Crystal & Space group & Case & Method & Remark & Result & observed \\
\hline
tetragonal Nb$_3$C$_2$ & P4/mbm, No. 127 & - & HSE06 & - & electronic density of states near the Fermi level (within about 0.2 eV) 0.343 states/eV per atom; shear modulus (VRH average) 159.6 GPa; Hill Young's modulus E$_H$ 403.9 GPa; C11 505.6 GPa; C12 192.2 GPa; C13 176.1 GPa & - \\
rhombohedral Co$_3$Zn$_4$ & R-3m, No. 166 & fixed Ir$_3$Zn$_4$ cell & AM05 & doubtful: a control may not isolate what it is meant to, or may not be quite as described & net spin moment 0.41 μB/atom & - \\
orthorhombic Mn$_2$SnPb$_3$ & Fmm2, No. 42 & -1.2% biaxial strain parallel to (001) & rev-vdW-DF2 & - & calculated bandgap energy 0.00 eV & - \\
hexagonal TaVGe & P-62m, No. 189 & - & PET-OMat-S (machine-learned potential) & - & cell volume per atom 15.4 Å³ per atom & - \\
tetragonal Zr$_5$S$_4$ & I4/m, No. 87 & - & LAK & - & electronic density of states near the Fermi level (within about 0.2 eV) 0.688 states/eV per atom & - \\
orthorhombic SrLa$_3$Mg$_4$ & Cmmm, No. 65 & - & LDA & - & electronic density of states near the Fermi level (within about 0.4 eV) 1.065 states/eV per atom & - \\
monoclinic Ba$_2$Ru$_3$O$_8$ & C2/m, No. 12 & -2.4% biaxial strain parallel to (001) & r2SCAN & - & electronic density of states near the Fermi level (within about 0.4 eV) 0.605 states/eV per atom; strain energy 5.821 meV atom⁻¹; direction-averaged in-plane stress σ$_{ip}$ (positive for tension) -2.283 GPa & - \\
Ir2Ni2Ge3Si & Pm & +3% biaxial strain in the (010) plane, other dimensions held & PBEsol & - & electronic density of states near the Fermi level (within about 0.2 eV) 0.330 states/eV per atom; strain energy 29.58 meV atom⁻¹; direction-averaged in-plane stress σ$_{ip}$ (positive for tension) 10.46 GPa & - \\
tetragonal ScPb$_2$TaO$_6$ & P4/mmm, No. 123 & - & PET-OMat-S (machine-learned potential) & without LO-TO splitting & highest optical phonon frequency at Γ 733 cm-1 & ScPb2TaO6 (Fm-3m): highest zone-centre phonon = 823 cm⁻¹ (single crystal, Raman scattering) \\
trigonal LiCrTe$_2$ & P-3m1, No. 164 & - & WC & - & frequency of the lowest Γ-point optical mode (negative values denote imaginary frequencies) 113.9 cm-1 & - \\
orthorhombic TiV$_2$Mo & Immm, No. 71 & - & HSE06 & - & frequency of the lowest Γ-point optical mode (negative values denote imaginary frequencies) 175.0 cm-1 & - \\
rhombohedral Sc$_4$CoAu$_2$Ga & R-3m, No. 166 & - & r2SCAN & - & bulk modulus K 110 GPa & - \\
rhombohedral TlAgMnSnI$_6$ & R3, No. 146 & - & MS2 & doubtful: it includes the strain energy of another functional's geometry & formation energy per atom -0.50 eV atom⁻¹ & - \\
Cu2ZnGeTe4 & I-4 & - & PET-OMAD-S (machine-learned potential) & - & formation energy per atom -0.13 eV atom⁻¹ & - \\
L12 TiCo$_3$ & Pm-3m, No. 221 & ε_[111] = +0.75%, uniaxial & PET-OMat-S (machine-learned potential) & - & strain energy 0.628 meV atom⁻¹; uniaxial stress (tension positive) 2.343 GPa & - \\
orthorhombic PbSiGe$_2$ & Pmm2, No. 25 & - & MACE-MPA-0 (machine-learned potential) & - & formation energy per atom 0.22 eV atom⁻¹ & - \\
trigonal HgZn$_7$S$_7$Se & P3m1, No. 156 & - & r2SCAN & - & crystallographic density D$_x$ 4.841 g/cm³; ⟨d$_{NN}$⟩ 2.351 Å; cell length a 3.858 Å; lattice parameter c 25.59 Å; average distance from the Hg site to its 4 nearest neighbors 2.587 Å & - \\
tetragonal ScCuNiGe$_2$ & I-4m2, No. 119 & - & PBEsol+SOC & - & calculated bandgap energy 0.00 eV & - \\
triclinic C$_4$H$_{12}$I$_4$N$_2$ & P-1, No. 2 & under 8 GPa pressure & PBEsol & - & frequency of the lowest Γ-point optical mode (negative values denote imaginary frequencies) 56.94 cm-1; mean high-frequency relative permittivity 6.039; isotropically averaged refractive index n(λ → ∞) 2.457 & - \\
tetragonal Rb$_2$CoF$_4$ & I4/mmm, No. 139 & +2% axial strain along [110] at fixed cross-section & r2SCAN & - & ⟨d$_{NN}$⟩ 2.264 Å; shortest bond length from Rb to its first coordination sphere 2.844 Å; maximum first-shell bond length around rubidium 2.979 Å & - \\
orthorhombic Be$_2$Zn$_2$STe$_3$ & Pmm2, No. 25 & under 2 GPa pressure & r2SCAN & - & onset of the high-absorption region (α ≥ 10/μm) 3.365 eV; reflectance R at λ = 589 nm 23.70 %; index of refraction at 589 nm 2.897; k (589 nm) 0.009; index of refraction at 193 nm 2.144; k (193 nm) 2.629 & - \\
tetragonal Zn$_7$CuO$_8$ & P4/mmm, No. 123 & -2% biaxial strain parallel to (110) & PBEsol & - & calculated bandgap energy 0.00 eV & - \\
rhombohedral NaBrF$_2$ & R-3m, No. 166 & under 15 GPa pressure & PBEsol+D3 & doubtful: the gap is so narrow that the bands may be inverted & m$_h$* (harmonic average over directions) 0.760 m_e & - \\
trigonal HfPd$_2$O$_6$ & P-31m, No. 162 & - & PBEsol & - & bulk modulus K 219 GPa & - \\